| crystal | symmetry | system | method | remark | result | experiment |
|---|---|---|---|---|---|---|
| Tl2HfCl2Br4 | C2/m | - | SevenNet-l3i5 (machine-learned potential) | - | formation energy from the elements -1.40 eV per atom | - |
| magnesium carbonate | P321 | +2% strain along [0001], no Poisson relaxation | B1WC | - | calculated lowest direct bandgap 6.896 eV | - |
| InSc2Al | Pmmm | - | MACE-MPA-0 (machine-learned potential) | - | mean atomic volume 21.1 Å3/atom | - |
| ZnAu2Pd | P4mm | - | PET-OMat-S (machine-learned potential) | - | bulk elastic modulus 131 GPa | - |
| Ga2In2AsP2Sb | P2 | - | HSE06 | - | mean atomic volume 25.8 Å3/atom | - |
| Zr2HfC2 | C2/m | - | r2SCAN | - | mean atomic volume 15.4 Å3/atom | - |
| Ca2H3Br | P-3m1 | - | SOGGA | - | formation energy from the elements -1.01 eV per atom | - |
| orthorhombic GeS | Pnma | +3% shear strain between [010] and [100] | r2SCAN+rVV10 | - | strain energy Es 1.462 meV atom⁻¹; shearing stress 0.732 GPa | - |
| La2GeSi | Amm2 | - | r2SCAN | - | mean atomic volume 26.5 Å3/atom | - |
| Pb4Sr2Sb3As | Cm | - | r2SCAN | - | average distance between Pb and its 6 nearest neighbours 3.365 Å | - |
| TiAgCu4 | F-43m | - | r2SCAN | - | min. optical phonon freq. at Γ (imag. as negative) 96.96 cm-1 | - |
| Al2CuAgO4 | P-6m2 | biaxial ε∥ = -3.6%, (0001) plane | r2SCAN | - | strain perpendicular to the (0001) plane 0.998 % | - |
| Ca2Y4SO7 | R3m | on the lattice of Ca2In4SO7 | GW (G0W0 from r2SCAN) | - | calculated E_gap 5.41 eV | - |
| WVCN | Amm2 | fixed NbWCN cell | PBEsol+DMFT | - | largest paramagnetic-state d-shell local moment at long times 0.089 μB; maximum instantaneous local moment of a d shell 1.756 μB; quasiparticle mass renormalization 1.195 | - |
| Zn2SrCl6 | C2/m | - | AM05 | doubtful: it includes the strain energy of another functional's geometry | formation energy from the elements -1.59 eV per atom | - |
| scandium sesquiselenide | Pnma | (001) biaxial strain, ε∥ = +4.5%, ε⊥ = 0 | vdW-DF3-opt1 | - | strain energy Es 44.12 meV atom⁻¹; mean biaxial stress (tension positive) 6.969 GPa | - |
| SnSb4Te7 | P-3m1 | - | rVV10 | - | min. optical phonon freq. at Γ (imag. as negative) 17.90 cm-1 | - |
| IrPd | R-3m | - | PET-OMat-S (machine-learned potential) | - | mean atomic volume 14.8 Å3/atom | - |
| ZnCu4Mg | F-43m | - | HSE06 | - | min. optical phonon freq. at Γ (imag. as negative) 70.90 cm-1 | - |
| ilmenite-type magnesium metagermanate | - | - | rigid-ion Morse (force field) | - | mean atomic volume 9.9 Å3/atom | volume = 9.67 Å³/atom (diffraction) |
| Ta2Y5O12 | C2/m | - | HISS+SOC | doubtful: a missing or small moment may come from starting with too little spin, or none | calculated E_gap 0.00 eV | - |
| SnRhHfLi | F-43m | - | PET-OMAD-S (machine-learned potential) | - | formation energy from the elements -0.73 eV per atom | - |
| Al3GaBAs5 | R3m | biaxial ε∥ = -0.75%, (0001) plane | PBEsol | - | calculated E_gap 0.23 eV | - |
| NbLi3S4 | P-43m | - | r2SCAN | - | mean atomic volume 27.9 Å3/atom | - |